Simulation summary

In the lab, TlNbB2O6 (Pna21) shows a volume of 13.69 Å³/atom (diffraction). At the r2SCAN+rVV10 level, TlNbB2O6 in Pmn2_1, No. 31 shows a volume of 14 Å³ per atom. According to r2SCAN+U, Cr2OsO6 in P42/mnm has a density of 7.12 g/cm³ and a states at Fermi level of 0.242 per eV per atom. Experiment gives NiS (R3m) a density of 5.5 g/cm³ (rhombohedral) and a cohesive energy of 4.12 eV per atom (millerite). According to DFT (PBE), beta-nickel(II) sulfide has a density of 5.44 g/cm³, an energy above competing phases of 12 meV/atom, a cohesive energy of 4.28 eV/atom and a states at Fermi level of 0.51 per eV per atom. Measurements on EuGa2 (Imma) find a volume of 22.55 Å³/atom (293 K, diffraction). According to r2SCAN meta-GGA, EuGa2 intermetallic in Cmmm, No. 65 has a volume of 22 Å³ per atom. At the r2SCAN+rVV10, harmonic level, Ba2IrTaS6 (barium iridium tantalum sulfide) in P-3m1, No. 164 (element: Ba) shows a lowest optical phonon at Γ (negative if imaginary) by r2SCAN of 42 cm⁻¹, a highest phonon at Γ without the LO shift by r2SCAN of 398 cm⁻¹, a lowest phonon among the waves that double the cell (negative if imaginary) by r2SCAN of -41 cm⁻¹, a most imaginary phonon (negative, or 0 if there is none) by r2SCAN of -41 cm⁻¹ and a top of the phonon spectrum by r2SCAN of 398 cm⁻¹. According to r2SCAN meta-GGA, ThCoIn in Pnma (no spin) has a shear modulus of 28 GPa and a Young's modulus of 78 GPa. According to r2SCAN meta-GGA, TiSnSb (titanium tin antimonide) in Fddd, No. 70 has a shear modulus of 53 GPa and a Young's modulus of 134 GPa. At the r2SCAN meta-GGA level, ZrPdGe (zirconium palladium germanide) in Pnma, No. 62 shows a net magnetic moment of 0.0 μB per atom. At the r2SCANh level, iron(II,III) oxide in Imma, No. 74 shows a band gap by r2SCANh of 0.27 eV and an excess of the least direct gap over the band gap by r2SCANh of 0.16 eV. At the r2SCAN+U level, CsNiO2 (cesium nickel oxide) in C2/m, No. 12 (remark: the magnetic order is undecided) shows a largest atomic moment of 0.82 μB, a magnetisation of 0.13 T and a lead of parallel spins over the best other order of -0.3 meV per magnetic atom. According to HSE06 hybrid DFT, Cs3As2Cl9 in P-3m1, No. 164 has a computed least direct gap of 3.20 eV. According to PBE0, LiMgF3 in R-3 has a formation energy of -3.4 eV per atom. According to r2SCAN+rVV10, CdAl2GeAs4 in I-42m, No. 121 has a density of 4.72 g/cm³, an energy above competing phases of 8 meV/atom and a cohesive energy of 3.50 eV/atom. According to r2SCAN meta-GGA, LaIrGe (lanthanum iridium germanide) in I4_1md, No. 109 has a shear modulus of 27.9 GPa and a Young's modulus of 77 GPa. According to r2SCAN meta-GGA, divanadium phosphide in P-62m, No. 189 has a net magnetic moment of 0.0 μB per atom. According to r2SCAN meta-GGA, V4CNH2 in P2/c, No. 13 has a shear modulus of 167 GPa and a Young's modulus of 417 GPa. According to r2SCAN meta-GGA, Rb3YF6 (rubidium yttrium fluoride) in I4/mmm, No. 139 has a formation energy of -3.5 eV per atom. According to r2SCAN meta-GGA, MnFeAl in P3m1 has a volume of 13 Å³ per atom. At the r2SCAN meta-GGA level, Ba2Mn2SbAs3 in Imm2 shows a formation energy of -1.0 eV per atom. At the r2SCAN meta-GGA level, CuCr3V2S8 (copper chromium vanadium sulfide) in Cm, No. 8 shows a net magnetic moment of 0.0 μB per atom. According to r2SCAN+U+rVV10, KMnO2 (potassium manganese oxide) in Pmc2_1, No. 26 has an energy above competing phases of 8 meV/atom. At the r2SCAN0 level, TlB2F7 in C2 shows a net magnetic moment of 0.0 μB per atom. At the r2SCAN meta-GGA level, Th2AuAl3 intermetallic in P6/mmm, No. 191 shows a formation energy of -0.6 eV per atom. In the lab, VF4 (P21/c) shows a volume of 12.83 Å³/atom (diffraction). At the r2SCAN meta-GGA level, vanadium tetrafluoride in P2_1/c, No. 14 shows a volume of 13 Å³ per atom. According to DFT (PBE), LiMnFeO4 (lithium manganese iron oxide) in Imma, No. 74 has a largest atomic moment of 3.30 μB, a magnetisation of 0.34 T and a lead of parallel spins over the best other order of -268 meV per magnetic atom. At the r2SCAN+D3 level, Eu2Bi2Te2S3 in P-3m1, No. 164 shows a largest atomic moment of 6.79 μB, a magnetisation of 0.62 T, a size of the spin polarisation at Fermi level of 78 % and a lead of parallel spins over the best other order of 0.0 meV per magnetic atom. At the optB86b-vdW level, BaRhSi (barium rhodium silicide) in P2_13, No. 198 shows a volume of 24 Å³ per atom. At the rev-vdW-DF2 level, Th2SbP2 in P4/nmm, No. 129 shows a net magnetic moment of 0.0 μB per atom. At the DFT (PBE) level, CrU2N3 (chromium uranium nitride) in Immm, No. 71 shows a computed band gap of 0.0 eV. At the r2SCAN meta-GGA level, double perovskite Sr2TbRuO6 shows a formation energy of -2.7 eV per atom. According to r2SCAN meta-GGA, K2AuCrF6 in I4/mmm has a magnetisation μ0M in r2SCAN of 0.00 T. At the r2SCAN+rVV10 level, AcPtSb (actinium platinum antimonide) in P6_3/mmc, No. 194 shows a shear modulus of 35.2 GPa and a Young's modulus of 93.8 GPa.